Computed values

When Mo3Ni (space group Pm-3m) is calculated with PBEsol, the formation energy is 0.1 eV/atom.

When trigonal ordered GaAs0.75Sb0.25 (space group P3m1) is calculated with LDA (remark: doubtful: it includes the strain energy of another functional's geometry), the formation energy is -0.2 eV/atom.

When rock-salt germanium monosulfide (space group Fm-3m) is calculated with r2SCAN, the formation energy is -0.1 eV/atom. In experiments on GeS (orthorhombic, Pnma), the formation enthalpy is -69 kJ/mol.

When hexagonal ordered Hg0.5Zn0.5S (space group P63mc) is calculated with PBEsol, the formation energy is -0.5 eV/atom.

We ran PBEsol on cubic TaWMoRh (space group F-43m) and found that its formation energy is 0.0 eV/atom.

We ran PET-OMAD-S (machine-learned potential) on rhombohedral sodium azide and found that its formation energy is -0.2 eV/atom. Experiment gives it a formation enthalpy of 21.71 kJ/mol (298 K).

We ran PBEsol on YLuCo6B4 (space group P6/mmm) and found that its formation energy is -0.6 eV/atom.

We ran LDA on cubic Mg2FeBr6 (space group Fm-3m) (remark: doubtful: it includes the strain energy of another functional's geometry) and found that its formation energy is -0.9 eV/atom.

We ran rev-vdW-DF2 on hexagonal boron nitride (BN) (space group P-6m2) (starting from the WC-type structure) and found that its formation energy is 1.2 eV/atom. In experiments on BN (phase not stated), the formation enthalpy is -254.1 kJ/mol (298 K).

When cadmoselite (cadmium selenide) is calculated with r2SCAN, the formation energy is -0.8 eV/atom. Experimentally, CdSe (P63mc) has a formation enthalpy of -144.8 kJ/mol (hexagonal, 298 K).

When hexagonal CaCd2 (space group P6/mmm) is calculated with PBEsol, the formation energy is -0.3 eV/atom.

When cubic Ba4SO3 (space group Pm-3m) is calculated with PBE (remark: doubtful: it includes the strain energy of another functional's geometry), the formation energy is -2.2 eV/atom.

When hexagonal boron phosphide (BP) (space group P63/mmc) is calculated with SevenNet-l3i5 (machine-learned potential) (remark: doubtful: it relaxed to a cell whose proportions differ from the given one's by over 8%), the formation energy is 0.8 eV/atom. As measured, BP (F-43m) has a formation enthalpy of -115 kJ/mol (give or take 0.024, from β-rhombohedral boron and white phosphorus, at 298 K, by fluorine combustion calorimetry).

When tetragonal ordered Hf0.5Zr0.25Ti0.25N (space group I4/mmm) is calculated with optB86b-vdW (remark: doubtful: it includes the strain energy of another functional's geometry), the formation energy is -2.0 eV/atom.

We ran LDA on ZrHfN2 (space group P-6m2) and found that its formation energy is -2.2 eV/atom.

We ran PBE on ZrTiNb2N4 (space group I-4m2) (remark: doubtful: it includes the strain energy of another functional's geometry) and found that its formation energy is -1.3 eV/atom.

We ran PBE on A15 V3Sn (remark: doubtful: it includes the strain energy of another functional's geometry) and found that its formation energy is -0.1 eV/atom. In experiments on V3Sn (Pm-3n), the formation enthalpy is -66.9 kJ/mol (cubic, 298 K).

When tetragonal GeSi5 (space group I-4m2) is calculated with PBEsol, the formation energy is 0.0 eV/atom.

We ran r2SCAN on NbSiC2 (space group P63mc) and found that its formation energy is 0.0 eV/atom.

When Cu3Au-type ZrIr3 is calculated with optB88-vdW, the formation energy is -0.8 eV/atom.

When cubic perovskite rubidium zinc fluoride (space group Pm-3m) is calculated with PBEsol, the formation energy is -2.5 eV/atom.

We ran PBEsol on MoCu (space group P4/nmm) and found that its formation energy is 0.2 eV/atom.

When Ir3Pd (space group Pm-3m) is calculated with PET-OMAD-S (machine-learned potential), the formation energy is 0.2 eV/atom.

When Na2LiY3S6 (space group C2/m) is calculated with rev-vdW-DF2 (remark: doubtful: it includes the strain energy of another functional's geometry), the formation energy is -2.0 eV/atom.